First-principles data

Within r²SCAN, Ge3 O25 P6 Si2 (space group P3̄1c) is found to have a V/N of 12.6 Å3/atom. As measured, it has a volume of 12.69 Å³/atom (diffraction). Within r²SCAN, Ca4AuIn (space group P21/m) is found to have a V/N of 30.9 Å3/atom. Within r²SCAN, Cr5 Ir6 Rh1 (space group Immm) is found to have a V/N of 13.7 Å3/atom. Within r²SCAN, In4 Pd1 Zn1 (space group P4/mmm) is found to have a V/N of 22.4 Å3/atom. Within r²SCAN, PrTi2Al20 (space group Fd-3m) is found to have a V/N of 17.0 Å3/atom. In experiments on PrTi2Al20 (Fd-3m), the volume is 17.35 Å³/atom (298 K, diffraction). Rb3Ca2Br7 (space group I4/mmm) was studied in r2SCAN+rVV10, where its V/N equals 36.9 Å3/atom. K3Sm(BO3)2 (space group Pnma) was studied in r²SCAN, where its V/N equals 14.9 Å3/atom. F7 Kr1 Sb1 (space group P2₁/c) was studied in r2SCAN+rVV10, where its V/N equals 15.6 Å3/atom.